wurtzite ZnO (P63mc), +2% biaxial strain in the (0001) plane, other dimensions held | AM05 | hole mass (harmonic mean over directions) 0.415 m_e | energy relative to the unstrained cell 8.188 meV/atom | mean in-plane stress, positive in tension 5.872 GPa; vs experiment: unstrained ZnO (wurtzite, P63mc): hole mass = 0.59 m_e (single value)
AlBAs2 (P-4m2), -1% biaxial strain in the (001) plane | PBE+D3(BJ) | calculated smallest direct gap 0.794 eV
Sc₂GaN₃ (I4/mmm, no. 139) | DFT-LDA | calculated smallest direct gap 0.348 eV
rock-salt ScP, external pressure of 16 GPa | r2SCAN meta-GGA | phonon-limited resistivity at 300 K 8.7 μΩ cm
Bi₂O₂S (P3̄m1, no. 164) | DFT (PBEsol) | volume 18.2 Å³/atom
CaGaO (P4/nmm, no. 129) | SevenNet-l3i5 (machine-learned potential) | energy of formation -1.79 eV/atom
SnSb (Fm3̄m, no. 225), using the SnAs cell parameters | PBE+rVV10L (remark: doubtful) | density of states within about 0.2 eV of the Fermi level 0.344 states/eV per atom
LiBaAs (P6̄m2, no. 187), external pressure of 1 GPa | GW (G0W0@PBE) | calculated smallest direct gap 1.116 eV
Li (Im-3m), -2.25% biaxial strain in the (111) plane, other dimensions held | r2SCAN meta-GGA | resistivity times mean free path, ρλ (in the basal plane) 9.329 10⁻¹⁶ Ω m² | resistivity times mean free path, ρλ (along c) 9.449 10⁻¹⁶ Ω m² | energy relative to the unstrained cell 2.047 meV/atom | mean in-plane stress, positive in tension -0.769 GPa
La₄Bi₃Sb (Pm3̄m, no. 221) | DFT (PBEsol) | transverse speed of sound in a polycrystal 1.927 km/s | elastic Debye temperature 195.7 K
zinc-blende CdTe, ε_biax = +1% in the (001) plane | GW (G0W0@PBE) | calculated smallest direct gap 1.306 eV; vs experiment: unstrained CdTe (F-43m): band gap = 1.45 eV (bulk)
1T-PdTe₂, external pressure of 3 GPa | DFT (PBEsol) | phonon-limited resistivity at 300 K 14.1 μΩ cm; vs experiment: PdTe2 (P-3m1) at ambient pressure: resistivity = 23 μΩ cm (single crystal, 295 K, electrical transport)
face-centered cubic K | vdW-DF2 | density of states within about 0.2 eV of the Fermi level 0.703 states/eV per atom | mean Fermi velocity 8.295 10⁵ m/s | elastic constant C11 4.66 GPa | elastic constant C12 6.33 GPa | elastic constant C44 3.63 GPa
TaNb₂C₃ (P3̄m1, no. 164) | DFT-LDA (remark: doubtful: it includes the strain energy of another functional's geometry) | energy of formation -0.68 eV/atom
Hf (Fm3̄m, no. 225) | DFT (PBEsol) | elastic constant C44 68.06 GPa | Poisson's ratio (Hill average) 0.308 | longitudinal speed of sound in a polycrystal 3.542 km/s | transverse speed of sound in a polycrystal 1.865 km/s | elastic Debye temperature 223.3 K; vs experiment: Hf (P63/mmc): Debye temperature = 252 K (99.96% purity); Hf (hcp, P63/mmc): Poisson's ratio = 0.26, longitudinal speed of sound = 3671 m/s (293 K), transverse speed of sound = 2000 m/s
YSi₂ (R3̄m, no. 166) | DFT (PBE) | energy of formation -0.58 eV/atom